{"compound": "Rb₅CuSbAs", "space_group": "R3m", "method": "DFT-PBEsol", "elastic constant C13 [GPa]": 4.28, "elastic constant C33 [GPa]": 42.26, "elastic constant C44 [GPa]": 2.23, "Poisson's ratio (Hill average)": 0.346}
{"compound": "Ti2VSn", "space_group": "P4/mmm", "method": "DFT-PBEsol", "elastic constant C13 [GPa]": 100.7, "elastic constant C33 [GPa]": 197.9, "elastic constant C44 [GPa]": 73.65, "Drude plasma energy (mean over directions) [eV]": 3.689, "Drude plasma energy (in the basal plane) [eV]": 3.671, "Drude plasma energy (along c) [eV]": 3.725}
{"compound": "CuAl₃As₂Se₂", "space_group": "P-4m2", "method": "DFT-r2SCAN", "elastic constant C13 [GPa]": 56.87, "elastic constant C33 [GPa]": 105.2, "elastic constant C44 [GPa]": 47.85, "Poisson's ratio (Hill average)": 0.284, "longitudinal speed of sound in a polycrystal [km/s]": 5.429, "transverse speed of sound in a polycrystal [km/s]": 2.981}
{"compound": "SnZnS₂", "space_group": "P6₃mc", "method": "rVV10", "elastic constant C13 [GPa]": 20.31, "elastic constant C33 [GPa]": 63.85, "elastic constant C44 [GPa]": 10.11, "Poisson's ratio (Hill average)": 0.324}
{"compound": "ordered LiCd₀.₅Zn₀.₅Sb", "space_group": "R3m", "method": "DFT-PBEsol", "elastic constant C13 [GPa]": 24.15, "elastic constant C33 [GPa]": 88.83, "elastic constant C44 [GPa]": 22.38, "Poisson's ratio (Hill average)": 0.261, "longitudinal speed of sound in a polycrystal [km/s]": 3.841, "transverse speed of sound in a polycrystal [km/s]": 2.183}
{"compound": "GaB₂P₃", "space_group": "P3m1", "method": "DFT-HSE06", "elastic constant C13 [GPa]": 49.26, "elastic constant C33 [GPa]": 340.8, "elastic constant C44 [GPa]": 94.68, "Poisson's ratio (Hill average)": 0.178, "Vickers hardness (empirical estimate) [GPa]": 16.16, "longitudinal speed of sound in a polycrystal [km/s]": 8.745}
{"compound": "ordered W₀.₅Mo₀.₅S₁.₇₅Se₀.₂₅", "space_group": "P3m1", "method": "HSE06+D3(BJ)", "elastic constant C13 [GPa]": 13.56, "elastic constant C33 [GPa]": 85.74, "elastic constant C44 [GPa]": 29.56, "Poisson's ratio (Hill average)": 0.195}
{"compound": "AuIrS₂", "space_group": "R-3m", "method": "DFT-PBEsol", "elastic constant C13 [GPa]": 108.6, "elastic constant C33 [GPa]": 342.0, "elastic constant C44 [GPa]": 20.86, "Poisson's ratio (Hill average)": 0.368, "longitudinal speed of sound in a polycrystal [km/s]": 4.316, "transverse speed of sound in a polycrystal [km/s]": 1.970}
{"compound": "Mn₃Co₄Ge₂", "space_group": "P-3m1", "method": "DFT-r2SCAN", "elastic constant C13 [GPa]": 65.24, "elastic constant C33 [GPa]": 339.8, "elastic constant C44 [GPa]": 77.40, "largest spin moment on one atom [μB]": 3.408, "Poisson's ratio (Hill average)": 0.254, "longitudinal speed of sound in a polycrystal [km/s]": 5.422}
{"compound": "Sr2TeH2", "space_group": "I4/mmm", "method": "DFT-PBEsol", "elastic constant C13 [GPa]": 23.26, "elastic constant C33 [GPa]": 53.85, "elastic constant C44 [GPa]": 22.63, "Poisson's ratio (Hill average)": 0.246, "longitudinal speed of sound in a polycrystal [km/s]": 3.915, "transverse speed of sound in a polycrystal [km/s]": 2.271}
{"compound": "Sr3Lu4O9", "space_group": "R32", "method": "DFT-PBEsol", "elastic constant C13 [GPa]": 62.42, "elastic constant C33 [GPa]": 237.3, "elastic constant C44 [GPa]": 42.71, "Poisson's ratio (Hill average)": 0.305, "longitudinal speed of sound in a polycrystal [km/s]": 5.113, "transverse speed of sound in a polycrystal [km/s]": 2.710}
{"compound": "Ag4I3Br", "space_group": "I-42m", "method": "GFN1-xTB (tight binding)", "elastic constant C13 [GPa]": 36.81, "elastic constant C33 [GPa]": 47.22, "elastic constant C44 [GPa]": 11.34, "Poisson's ratio (Hill average)": 0.403, "longitudinal speed of sound in a polycrystal [km/s]": 3.117, "transverse speed of sound in a polycrystal [km/s]": 1.256}
{"compound": "Fe₃Co₄Ge", "space_group": "P4/mmm", "method": "DFT-PBEsol", "elastic constant C13 [GPa]": 183.0, "elastic constant C33 [GPa]": 276.8, "elastic constant C44 [GPa]": 141.5, "largest spin moment on one atom [μB]": 2.816, "Poisson's ratio (Hill average)": 0.317, "longitudinal speed of sound in a polycrystal [km/s]": 6.086}
{"compound": "AlB₂N₂P", "space_group": "I-4m2", "method": "vdW-DF2", "elastic constant C13 [GPa]": 104.8, "elastic constant C33 [GPa]": 378.2, "elastic constant C44 [GPa]": 83.65, "Poisson's ratio (Hill average)": 0.239, "Vickers hardness (empirical estimate) [GPa]": 18.02, "longitudinal speed of sound in a polycrystal [km/s]": 10.71}
{"compound": "AgAuZnSiSe₄", "space_group": "I-4", "method": "HISS+SOC", "elastic constant C13 [GPa]": 55.25, "elastic constant C33 [GPa]": 91.15, "elastic constant C44 [GPa]": 22.38, "Poisson's ratio (Hill average)": 0.358, "longitudinal speed of sound in a polycrystal [km/s]": 3.818, "transverse speed of sound in a polycrystal [km/s]": 1.793}
{"compound": "Nb₁₀FeRe", "space_group": "I4/mmm", "method": "DFT-PBEsol", "elastic constant C13 [GPa]": 140.9, "elastic constant C33 [GPa]": 295.1, "elastic constant C44 [GPa]": 49.50, "largest spin moment on one atom [μB]": 0.937, "Poisson's ratio (Hill average)": 0.371, "longitudinal speed of sound in a polycrystal [km/s]": 5.268}
{"compound": "ordered ZnSe₀.₅Te₀.₅", "space_group": "P4/mmm", "method": "DFT-PBEsol", "elastic constant C13 [GPa]": 42.40, "elastic constant C33 [GPa]": 124.4, "elastic constant C44 [GPa]": 27.83, "Poisson's ratio (Hill average)": 0.294, "longitudinal speed of sound in a polycrystal [km/s]": 4.164, "transverse speed of sound in a polycrystal [km/s]": 2.250}
{"compound": "SrNi2Al", "space_group": "R-3m", "method": "DFT-PBEsol", "elastic constant C13 [GPa]": 23.38, "elastic constant C33 [GPa]": 104.1, "elastic constant C44 [GPa]": 18.01, "Drude plasma energy (mean over directions) [eV]": 4.791, "Drude plasma energy (in the basal plane) [eV]": 5.664, "Drude plasma energy (along c) [eV]": 2.167}
{"compound": "SrAgSb", "space_group": "P-6m2", "method": "DFT (LDA)", "elastic constant C13 [GPa]": 19.99, "elastic constant C33 [GPa]": 73.78, "elastic constant C44 [GPa]": 20.80, "Poisson's ratio (Hill average)": 0.278, "longitudinal speed of sound in a polycrystal [km/s]": 3.814, "transverse speed of sound in a polycrystal [km/s]": 2.115, "experiment": "SrAgSb (P63/mmc): longitudinal speed of sound 3.803 km/s (polycrystal, 295 K, ultrasonic pulse), transverse speed of sound 2.236 km/s (polycrystal, 295 K, ultrasonic pulse)"}
{"compound": "Ru₂AlP", "space_group": "P4/mmm", "method": "vdW-DF2", "elastic constant C13 [GPa]": 90.32, "elastic constant C33 [GPa]": 343.2, "elastic constant C44 [GPa]": 40.70, "Poisson's ratio (Hill average)": 0.323, "longitudinal speed of sound in a polycrystal [km/s]": 5.943, "transverse speed of sound in a polycrystal [km/s]": 3.042}
{"compound": "AcZn₂VN₄", "space_group": "I-42m", "method": "DFT-PBEsol", "elastic constant C13 [GPa]": 113.1, "elastic constant C33 [GPa]": 149.1, "elastic constant C44 [GPa]": 54.04, "Poisson's ratio (Hill average)": 0.341, "longitudinal speed of sound in a polycrystal [km/s]": 5.360, "transverse speed of sound in a polycrystal [km/s]": 2.631}
{"compound": "Ti2Hg", "space_group": "I4/mmm", "method": "DFT-PBEsol", "elastic constant C13 [GPa]": 99.61, "elastic constant C33 [GPa]": 158.3, "elastic constant C44 [GPa]": 71.57, "Poisson's ratio (Hill average)": 0.342, "longitudinal speed of sound in a polycrystal [km/s]": 4.342, "transverse speed of sound in a polycrystal [km/s]": 2.126}
{"compound": "AuAlSe₂", "space_group": "P4₂/m", "method": "vdW-DF2", "elastic constant C13 [GPa]": 7.57, "elastic constant C33 [GPa]": 48.41, "elastic constant C44 [GPa]": 5.38, "Poisson's ratio (Hill average)": 0.264, "longitudinal speed of sound in a polycrystal [km/s]": 1.960, "transverse speed of sound in a polycrystal [km/s]": 1.109}
{"compound": "Pt₂Co₃", "space_group": "R-3m", "method": "DFT-r2SCAN", "elastic constant C13 [GPa]": 138.7, "elastic constant C33 [GPa]": 398.5, "elastic constant C44 [GPa]": 81.99, "largest spin moment on one atom [μB]": 2.066, "Poisson's ratio (Hill average)": 0.302, "longitudinal speed of sound in a polycrystal [km/s]": 5.084}
{"compound": "ordered Cd₀.₈Zn₀.₂Se₀.₂Te₀.₈", "space_group": "R3m", "method": "DFT-PBEsol", "elastic constant C13 [GPa]": 30.21, "elastic constant C33 [GPa]": 75.55, "elastic constant C44 [GPa]": 13.50, "Poisson's ratio (Hill average)": 0.343, "longitudinal speed of sound in a polycrystal [km/s]": 3.351, "transverse speed of sound in a polycrystal [km/s]": 1.640}
{"compound": "Ba₃Sc₂O₆", "space_group": "I4/mmm", "method": "DFT-PBEsol", "elastic constant C13 [GPa]": 63.16, "elastic constant C33 [GPa]": 165.0, "elastic constant C44 [GPa]": 42.67, "Poisson's ratio (Hill average)": 0.299, "longitudinal speed of sound in a polycrystal [km/s]": 5.500, "transverse speed of sound in a polycrystal [km/s]": 2.946}
{"compound": "BeMg₃TeS₃", "space_group": "R3m", "method": "DFT-PBEsol", "elastic constant C13 [GPa]": 41.05, "elastic constant C33 [GPa]": 97.36, "elastic constant C44 [GPa]": 17.95, "Poisson's ratio (Hill average)": 0.336, "longitudinal speed of sound in a polycrystal [km/s]": 5.507, "transverse speed of sound in a polycrystal [km/s]": 2.737}
{"compound": "ZrAl₂Ga", "space_group": "I4/mmm", "method": "DFT-r2SCAN", "elastic constant C13 [GPa]": 43.91, "elastic constant C33 [GPa]": 216.0, "elastic constant C44 [GPa]": 90.80, "Poisson's ratio (Hill average)": 0.190, "longitudinal speed of sound in a polycrystal [km/s]": 6.648, "transverse speed of sound in a polycrystal [km/s]": 4.111}
{"compound": "Mg₃Cd₂ZnSe₆", "space_group": "P-4m2", "method": "DFT-PBEsol", "elastic constant C13 [GPa]": 44.78, "elastic constant C33 [GPa]": 64.09, "elastic constant C44 [GPa]": 22.85, "Poisson's ratio (Hill average)": 0.355, "longitudinal speed of sound in a polycrystal [km/s]": 4.063, "transverse speed of sound in a polycrystal [km/s]": 1.924}
{"compound": "TaAl₂Cu", "space_group": "P4/mmm", "method": "DFT-PBEsol", "elastic constant C13 [GPa]": 98.74, "elastic constant C33 [GPa]": 260.0, "elastic constant C44 [GPa]": 102.2, "Drude plasma energy (mean over directions) [eV]": 5.048, "Drude plasma energy (in the basal plane) [eV]": 4.909, "Drude plasma energy (along c) [eV]": 5.317}
{"compound": "In₂SeI₄", "space_group": "I4/mmm", "method": "optB88-vdW", "elastic constant C13 [GPa]": 6.27, "elastic constant C33 [GPa]": 20.70, "elastic constant C44 [GPa]": 5.08, "Poisson's ratio (Hill average)": 0.293, "longitudinal speed of sound in a polycrystal [km/s]": 2.184, "transverse speed of sound in a polycrystal [km/s]": 1.181}
{"compound": "Lu₂SbTe", "space_group": "P4/mmm", "method": "DFT-r2SCAN", "elastic constant C13 [GPa]": 17.00, "elastic constant C33 [GPa]": 176.0, "elastic constant C44 [GPa]": 25.45, "Poisson's ratio (Hill average)": 0.256, "longitudinal speed of sound in a polycrystal [km/s]": 3.692, "transverse speed of sound in a polycrystal [km/s]": 2.116}